Simulation summary

1. Au$_9$InSn$_2$ in P2, ε$_{biax}$ = +3.6% in the (001) plane, all other strains zero: r2SCAN (remark: doubtful) E(ε) − E(0) 32.22 meV/atom
2. wurtzite aluminum nitride in P6$_3$mc, -0.8% (10-10) biaxial strain: PBEsol static dielectric constant κ 8.5 [measured: unstrained AlN (wurtzite, P63mc): static permittivity = 8.5 (approximate)]
3. LaBiAl$_2$O$_6$ in P4/nbm: PBEsol (remark: doubtful: it includes the strain energy of another functional's geometry) enthalpy of formation -2.82 eV/atom
4. cubic aluminum arsenide, P = 3 GPa: LDA hole eff. mass (directional harmonic avg.) 0.238 m_e
5. Bi4Nb2Te5Se in P3m1: PBE+D3(BJ) enthalpy of formation -0.09 eV/atom
6. Sn$_2$TiBiO$_6$ in Fm-3m: LDA volume per atom 13.6 Å^3/atom
7. B20 CoSi in P213, -1.5% biaxial strain in the (001) plane: PBEsol (remark: without LO-TO splitting) maximum zone-center phonon frequency (no LO-TO splitting) 460 cm⁻¹ [measured: unstrained CoSi (P213): highest zone-centre phonon = 420 cm⁻¹ (single crystal, infrared reflectivity)]
8. SrSc$_2$B$_2$O$_7$ in R32: r2SCAN (remark: doubtful) hole eff. mass (directional harmonic avg.) 4.928 m_e
9. Cs$_2$TaNbO$_6$ in Fm-3m: PBE volume per atom 14.2 Å^3/atom
10. NbRu$_2$IrO$_8$ in Imm2, P = 5 GPa: optB88-vdW DOS within ~0.4 eV of E$_F$ 0.469 states/eV per atom
11. Ge$_3$Sn$_3$N$_8$ in Pm: PET-OMat-S+D3(BJ) (machine-learned potential) (remark: without LO-TO splitting) maximum zone-center phonon frequency (no LO-TO splitting) 825 cm⁻¹
12. cobalt in Fm-3m, collinear AFM, moments changing sign from one (001) plane to the next: LDA DOS within ~0.4 eV of E$_F$ 2.147 states/eV per atom, highest spin moment of any atom 0.000 μB [measured: Co (cubic close-packed (fcc), nanocrystalline, Fm-3m): ordered moment = 1.8 μB (film, 21.6 nm, for Co, 300 K, SQUID magnetometry)]
13. Ag$_5$FCl$_4$ in I4/mmm, +1% (100) biaxial strain: PBEsol E(ε) − E(0) 0.575 meV/atom, mean in-plane stress σ$_∥$ (positive = tensile) 0.489 GPa
14. ScInTe$_2$H$_2$ in Pmm2: SevenNet-l3i5 (machine-learned potential) (remark: doubtful: it relaxed to a cell whose proportions differ from the given one's by over 8%) bulk modulus 49 GPa
15. InGa$_2$Al$_2$Sb$_5$ in Imm2: MACE-MPA-0 (machine-learned potential) bulk modulus 49 GPa
16. Ca2H3PO6 in P-62m, +3.6% uniaxial strain along [0001], other dimensions held: MACE-MPA-0 (machine-learned potential) E(ε) − E(0) 3.805 meV/atom, σ$_{uniaxial}$ (tensile > 0) 3.038 GPa
17. η-Ta$_2$N$_3$ in Pnma: PBEsol volume per atom 9.8 Å^3/atom
18. Pd$_2$InSb in P4/mmm: PET-OMat-S (machine-learned potential) enthalpy of formation -0.36 eV/atom
19. manganese distannide in I4/mcm, -0.75% (100) biaxial strain: LDA (VWN) total magnetic moment per atom 0.62 μB/atom
20. Zr$_3$N in R-3c, -1.5% (0001) biaxial strain: PBEsol min. optical phonon freq. at Γ (imag. as negative) 107.0 cm⁻¹
21. Sr$_2$ZrTiO$_6$ in P4/mmm: HSE06 theoretical minimum direct band gap 4.008 eV
22. Sc$_2$Ge$_2$Te$_5$ in P-3m1: PBE theoretical electronic band gap 0.64 eV
23. lanthanum lutetium oxide in P3m1, -0.8% (0001) biaxial strain: PBE E(ε) − E(0) 1.683 meV/atom, mean in-plane stress σ$_∥$ (positive = tensile) -2.163 GPa
24. Rb3K3Au2O2 in P-4m2: SevenNet-l3i5 (machine-learned potential) elastic constant C$_{44}$ 7.93 GPa